Computed values

When Zr6PtCd (space group F4132) is calculated with DFT (r2SCAN), the cell volume per atom is 21.2 Å³/atom.
We ran DFT (r2SCAN) on NaCaVO$_4$ (space group No. 63) and found that its cell volume per atom is 13.8 Å³/atom. When it is measured, the volume is 13.80 Å³/atom (diffraction).
We ran DFT (r2SCAN) on Y$_5$Co$_4$Ga$_3$ (space group No. 6) and found that its cell volume per atom is 19.4 Å³/atom.
When SrIrIn$_4$ (space group No. 51) is calculated with DFT (r2SCAN), the cell volume per atom is 24.2 Å³/atom.
We ran DFT (r2SCAN) on Ta3PbC2S2 (space group P63/mmc) and found that its cell volume per atom is 16.0 Å³/atom.
We ran r²SCAN+rVV10 on Sr5PtBi3 (space group P63/mcm) and found that its cell volume per atom is 34.4 Å³/atom.
We ran DFT (r2SCAN) on Ba$_{15}$Lu$_{15}$ScIr$_4$O$_{45}$ (space group No. 1) and found that its cell volume per atom is 15.4 Å³/atom.
When LuO(OH) (space group No. 87) is calculated with DFT (r2SCAN), the cell volume per atom is 14.1 Å³/atom.
We ran r²SCAN+rVV10 on CaBeSi$_2$S$_6$ (space group No. 140) and found that its cell volume per atom is 21.1 Å³/atom.
We ran r²SCAN+U on mullite-type Bi$_2$Fe$_4$O$_9$ and found that its cell volume per atom is 13.7 Å³/atom. Experimentally, Bi2Fe4O9 (Pbam) has a volume of 13.43 Å³/atom (diffraction).
When PdGeAs (space group No. 198) is calculated with DFT (r2SCAN), the cell volume per atom is 18.4 Å³/atom.
When KGeTaO$_5$ (space group No. 52) is calculated with DFT (r2SCAN), the cell volume per atom is 15.4 Å³/atom. Experimentally, KGeTaO5 (Pna21) has a volume of 15.31 Å³/atom (diffraction).
We ran DFT (r2SCAN) on Nb3N5 (space group Cmcm) and found that its cell volume per atom is 12.8 Å³/atom.
We ran DFT (r2SCAN) on Lu$_7$GeNb$_7$WO$_{32}$ (space group No. 3) and found that its cell volume per atom is 11.9 Å³/atom.
We ran r²SCAN+rVV10 on Li$_5$Ag$_3$Sn$_4$O$_{12}$ (space group No. 12) and found that its cell volume per atom is 11.6 Å³/atom.
When NaHfS$_2$ (space group No. 194) is calculated with DFT (r2SCAN), the cell volume per atom is 19.6 Å³/atom.
We ran hybrid DFT (HSE06) on ZnBeO$_2$ (space group No. 122) and found that its cell volume per atom is 9.0 Å³/atom.
We ran r²SCAN+rVV10 on BaPaN$_2$ (space group No. 194) and found that its cell volume per atom is 18.2 Å³/atom.
We ran DFT (r2SCAN) on Hf$_4$Cu$_3$Bi (space group No. 63) (non-spin-polarized) and found that its cell volume per atom is 19.8 Å³/atom.
When BaSc8SnSb2Te7 (space group P2/m) is calculated with DFT (r2SCAN), the cell volume per atom is 29.3 Å³/atom.
When PbO$_2$ (space group No. 166) is calculated with DFT (r2SCAN), the cell volume per atom is 13.6 Å³/atom. When PbO2 (P42/mnm) is measured, the volume is 13.88 Å³/atom (diffraction).
We ran DFT (PBEsol) on LiRuAl$_2$ (space group No. 123) and found that its cell volume per atom is 13.8 Å³/atom.
When ordered PbZr$_{0.625}$Ti$_{0.375}$O$_3$ (space group No. 6) is calculated with hybrid DFT (HSE06), the cell volume per atom is 13.9 Å³/atom.
When Ni$_4$MnRe$_4$As$_2$TeO$_{28}$ (space group No. 149) is calculated with r²SCAN+U+rVV10, the cell volume per atom is 12.2 Å³/atom.
We ran DFT (r2SCAN) on KIr$_8$Ga$_6$Bi$_2$ (space group No. 123) and found that its cell volume per atom is 17.8 Å³/atom.
We ran DFT (r2SCAN) on GaCrSiO5 (space group P-1) and found that its cell volume per atom is 10.0 Å³/atom.
When Sr$_4$Au$_7$ (space group No. 10) is calculated with r²SCAN+rVV10, the cell volume per atom is 25.8 Å³/atom.
We ran DFT (r2SCAN) on LiYH4 (space group P-42c) and found that its cell volume per atom is 11.0 Å³/atom.
When MoSb$_2$S (space group No. 2) is calculated with DFT (r2SCAN), the cell volume per atom is 24.5 Å³/atom. Measurements on MoSb2S (C2/m) find a volume of 23.48 Å³/atom (diffraction).
We ran DFT (r2SCAN) on ordered Rb$_{0.5}$K$_{0.5}$CuTe (space group No. 10) and found that its cell volume per atom is 31.4 Å³/atom.
We ran r²SCAN+rVV10 on Mg$_2$SiS$_4$ (space group No. 227) and found that its cell volume per atom is 18.6 Å³/atom.
We ran r²SCAN+rVV10 on KInGe4Se8S2 (space group I-4) and found that its cell volume per atom is 34.9 Å³/atom.